compound & space group & case & functional & remark & result & measured \\
\hline
Cu$_2$PS$_4$ & I$\bar{4}$2m & (101) surface plane, 13.8 Å thick & DFT (PBEsol) & - & density of states within about 0.2 eV of the Fermi level 0.869 states/eV per atom & - \\
Cd$_3$HgS$_4$ & Pm & Ga$_{Hg}$ defect, 1 in every 4 substituted & r2SCAN meta-GGA & - & lattice constant a 6.772 Å; lattice constant b 4.178 Å; lattice constant c 7.187 Å; mean distance from the doped site to its 4 nearest neighbours 2.320 Å; change in volume per atom -0.525 % & - \\
NbAu & Cmme & (100) surface, 5.4 Å film & r²SCAN+D3(BJ) & - & density of states within about 0.2 eV of the Fermi level 0.697 states/eV per atom & - \\
AgInBi & Immm & (100) surface, 8.3 Å film & DFT-LDA & - & surface energy 0.85 J/m² & - \\
In$_4$GaTe$_3$Se$_2$ & R3m & (010) surface plane, 4.2 Å thick & DFT (PBEsol) & doubtful & density of states within about 0.2 eV of the Fermi level 0.059 states/eV per atom & - \\
TaSnSSe3 & P3m1 & - & HSE06+D3(BJ) & - & density of states within about 0.4 eV of the Fermi level 0.245 states/eV per atom & - \\
ZrNbO$_4$ & C2/m & (001) surface plane, 12.8 Å thick & HSE06 hybrid DFT & doubtful: a missing or small moment may come from starting with too little spin, or none & work function 2.24 eV & - \\
Ba$_2$IrO$_4$ & I4/mmm & S$_{O}$ defect (next to 1 Ir), 1 in every 20 substituted & HSE06 hybrid DFT & - & substitution energy 1.85 eV & - \\
Rb$_2$KTeH & P4/mmm & neutral v$_{H}$ defect, periodic cell with 40 atoms & r2SCAN meta-GGA & - & calculated widest gap near the Fermi level 1.741 eV; calculated gap between filled and empty levels 0.968 eV & - \\
Ru5Al6 & C2/m & neutral Ru interstitial, 33-atom cell & r2SCAN meta-GGA & - & largest shift of a host atom 0.045 Å & - \\
CaPd$_4$P$_2$ & P4$_2$/mnm & - & r²SCAN+D3(BJ) & - & volume 15.8 Å³ per atom & - \\
UIr3 & Pm-3m & - & HSE06 hybrid DFT & - & calculated band gap 0.00 eV & band gap 0 eV (AuCu3 type, a metal, no gap) \\
MnCo & Pmma & (100) surface plane, 5.8 Å thick & DFT (PBEsol) & doubtful & work function 5.27 eV & - \\
La$_2$CrO$_6$ & C2/c & (001) surface plane, 8.0 Å thick & optB88-vdW & - & electron affinity 2.86 eV & - \\
Pb$_2$SeTe & R3m & - & revM11 & - & calculated widest gap near the Fermi level 5.229 eV; calculated gap between filled and empty levels 5.229 eV & PbSe0.5Te0.5 (alloy, Fm-3m): band gap 0.3 eV (300 K, optical gap) \\
TiCoPtGa & - & (100) film, ≈10 Å thick, Ga → In substitution at the outermost Ga sites & HSE06 hybrid DFT & - & work function 4.30 eV & - \\
Ba4AlInSn2As2 & Pm & - & revPBE0 & doubtful: it includes the strain energy of another functional's geometry & energy of mixing from Ba2AlSnAs and Ba2InSnAs in the P21/m structure 3.607 meV/atom & - \\
CuInSn & P4$_2$/mmc & (101) surface plane, 14.6 Å thick & DFT (PBEsol) & - & work function 4.22 eV & - \\
Rh$_2$CuAl & Fm$\bar{3}$m & (110) surface plane, 6.3 Å thick & HSE06 hybrid DFT & - & calculated band gap 0.00 eV & - \\
scheelite-type zirconium germanate & - & Er$_{Zr}$ defect, 1 in every 4 substituted & OFR2 & - & net spin moment of the cell 3.99 μB; largest spin moment on one atom 3.027 μB & - \\
Au$_2$Cu$_3$InSn$_6$ & Cm & neutral v$_{Cu}$ defect (next to 1 Au, 1 Cu and 6 Sn), 36-atom supercell, referenced to the pure elements & SevenNet-0 (machine-learned potential) & - & formation energy 0.21 eV & - \\
SnTeS$_4$ & - & sheet & HISS & - & electron affinity 5.03 eV & - \\
Rb$_2$TiCl$_4$Br$_2$ & I4/mmm & (100) surface plane, 7.1 Å thick & GW (G0W0 from r²SCAN) & - & calculated smallest direct gap 5.539 eV & - \\
Nb$_2$CN & P$\bar{6}$m2 & Si$_{C}$ defect, 1 in every 8 substituted & r2SCAN meta-GGA & - & lattice constant a 3.069 Å; lattice constant c 11.06 Å; mean distance from the doped site to its 6 nearest neighbours 2.374 Å; change in volume per atom 3.178 % & - \\
Ti$_3$Ir$_2$Pt & P4/mmm & (110) surface plane, 8.1 Å thick & r2SCAN meta-GGA & - & density of states within about 0.2 eV of the Fermi level 0.993 states/eV per atom & - \\
Ti$_4$CoPd & P4/mmm & - & r2SCAN meta-GGA & - & magnetic moment 0.10 μB per atom & - \\
RaSb$_2$O$_6$ & P$\bar{3}$1m & (10$\bar{1}$1) surface plane, 11.0 Å thick & DFT (PBEsol) & doubtful: the cell isn't fully relaxed & ionization energy 6.75 eV & - \\
MgCdZn$_3$Te$_5$ & Imm2 & - & PET-MAD-S 1.6 (machine-learned potential) & without LO-TO splitting & highest zone-center phonon 295 cm⁻¹ & - \\
Pb$_3$SnS$_2$Se$_2$ & Pmm2 & neutral v$_{S}$ defect (site 1 of 2), periodic cell with 32 atoms & GAM & - & calculated gap between filled and empty levels 0.000 eV & - \\
TiMo$_2$RuN$_4$ & P$\bar{3}$m1 & (11$\bar{2}$0) surface plane, 7.1 Å thick & r2SCAN meta-GGA & doubtful: the average over energy may be far from the value at the Fermi level itself, and can even change the other way & density of states within about 0.2 eV of the Fermi level 0.601 states/eV per atom & - \\
tritin tetroxide (Sn$_3$O$_4$) & Pbam & (100) surface plane, 7.3 Å thick & HSE06 hybrid DFT & - & ionization energy 5.78 eV & - \\
Ni$_6$AuZn$_5$ & P2/m & neutral Au$_{Ni}$ defect (next to 2 Au, 4 Ni and 6 Zn), periodic cell with 24 atoms & r2SCAN meta-GGA & - & mean outward shift of the defect site's first shell of neighbours 0.060 Å; largest shift of a host atom 0.111 Å & - \\